Compound & Space group & Functional & Result & experiment \\
\hline
Ba3Mn2MoO9 & P-3m1, trigonal & r²SCAN+U & bulk modulus B0 142 GPa & - \\
Sr2Pt5Si4 & Fmmm, orthorhombic & r²SCAN & Pt 5d orbital occupancy per atom 9.0; barycentre of the filled part of the Pt 5d band referenced to the Fermi energy -4.34 eV; Si 3p orbital occupancy per atom 3.0; barycentre of the filled part of the Si 3p band referenced to the Fermi energy -4.28 eV & - \\
Sr2AuZn7 & P-4m2 & r²SCAN & electronic density of states at the Fermi level N(EF) 0.51 per eV per atom & - \\
Cu9Fe9S16 & P-42m, tetragonal & r²SCAN & mean atomic volume 17.4 Å³/atom & volume = 17.74 Å³/atom (diffraction) \\
CuAgGa4 & P4/mmm, tetragonal & r²SCAN & ratio of absorption cross-section to particle volume for a small sphere suspended in water at wavelengths of 400 to 700 nm 7.5 μm²/μm³; ratio of absorption cross-section to particle volume for a small sphere suspended in water at wavelengths of 700 to 1350 nm 2.9 μm²/μm³ & - \\
Cs2AgBiBr6 & Fm-3m & r²SCAN shifted to the HSE06 gap+SOC & RI (long-wavelength limit) 2.23; ε_inf 4.97; refractive index at 589 nm 2.59; absorption threshold for vertical transitions at α = 1 μm⁻¹ 2.43 eV; calculated absorption onset energy minus bandgap 0.63 eV; absorption threshold for vertical transitions at α = 10 μm⁻¹ 2.53 eV & - \\
La2CoMnO6 & R-3, rhombohedral & r²SCAN+U & O-site Vzz 6.63 ×10²¹ V/m²; electric field gradient asymmetry η at the oxygen nucleus 0.25; O quadrupolar coupling constant CQ (absolute value) 4.10 MHz; maximum oxygen nuclear quadrupole resonance (NQR) frequency 1.22 MHz & - \\
Y4Ag & I4/m, tetragonal & r²SCAN & magnetic moment per atom 0.00 μB per atom & - \\
CaLa2SnO6 & R3, rhombohedral & r²SCAN & bulk modulus B0 105 GPa & - \\
HfNbCr & Imma, orthorhombic & r²SCAN & partial DOS of Hf 5d states at EF per eV and Hf atom 0.88; partial DOS of Nb 4d states at EF per eV and Nb atom 0.66; partial DOS of Cr 3d states at EF per eV and Cr atom 0.65 & - \\
RbBa(CO3)2 & C2/c, monoclinic & r²SCAN & mean atomic volume 17.4 Å³/atom & - \\
FrRb2I3 & P-3m1 & HSE & calculated minimum direct band gap 4.74 eV; calculated band gap in the presence of spin-orbit coupling 4.39 eV; calculated lowest direct energy gap with spin–orbit effects 4.39 eV & - \\